Crystal  Space group  System  measured  Method  Remark  Cell volume per atom [Å³/atom]
orthorhombic CaN6  Fddd, #70  -  -  SevenNet-0 (machine-learned potential)  -  13.7
orthorhombic AgSbTe2  Amm2, #38  -  AgSbTe2 (P4/mmm): volume 27.91 Å³/atom (293 K, diffraction)  PET-MAD-S 1.6 (machine-learned potential)  -  27.9
monoclinic Y2GaAlN4  C2/m, #12  -  -  r²SCAN  -  11.7
monoclinic BaNa2GeSSe3  Cm, #8  -  -  r²SCAN  -  26.9
monoclinic Ag6Ge2O7  P21, #4  uniaxial strain ε = -2% along [001]  unstrained Ag6Ge2O7 (P21): volume 14.50 Å³/atom (diffraction)  r²SCAN  -  14.5
trigonal S  P3221, #154  -  S (Fddd): volume 25.76 Å³/atom (298 K, diffraction)  HSE06+D3  -  26.8
tetragonal Sr2SiO4  I4/mmm, #139  -  -  SevenNet-0 (machine-learned potential)  -  12.3
orthorhombic InBr  Cmcm, #63  -  volume 32.67 Å³/atom (diffraction)  PBEsol  -  30.0
orthorhombic Mn13Fe3  Amm2, #38  +2.4% biaxial strain parallel to (100)  -  MEAM (force field)  -  12.5
MnFePtNi9  P4mm  -3.6% biaxial strain in the (001) plane  -  PBEsol  -  10.7
monoclinic LaMnOTe2  C2/m, #12  -  -  PBEsol  -  21.9
rhombohedral KLiTlBi  R3m, #160  -  -  PBEsol+D3(BJ)  doubtful: it relaxed to a cell whose proportions differ from the given one's by over 8%  29.8
orthorhombic Pt3Cu3Al2  Pmmm, #47  -  -  EAM (force field)  doubtful: it relaxed to a cell whose proportions differ from the given one's by over 8%  13.6
trigonal VWZn  P3m1, #156  +2% biaxial strain parallel to (11-20)  -  PBEsol  -  14.5
Hf4Ir3Au  Pm  -  -  r²SCAN  -  18.3
rhombohedral B2PAs  R3m, #160  -1.2% biaxial strain parallel to (10-10)  -  PBEsol  -  12.3
tetragonal Pd2AuTl  P42/mmc, #131  pressurized to 4 GPa  -  MACE-MPA-0 (machine-learned potential)  -  17.4
monoclinic CaSn2O5  C2/c, #15  -  -  rigid-ion Morse (force field)  -  14.2
cubic VRu3  Pm-3m, #221  -  -  r2SCAN+SOC  -  13.5
rhombohedral Ag2HfWO6  R3, #146  -  -  TPSS  -  13.8
rhombohedral CO2  R-3c, #167  -  CO2 (Pa-3): volume 14.82 Å³/atom (150 K, diffraction)  LDA  -  12.1
LiTiPtGa  F-43m  -  -  TM  -  13.9
PbCdS2  P3m1  -  -  PBEsol  -  29.1
SrTe3  P-421m  -  -  MACE-MPA-0 (machine-learned potential)  -  34.6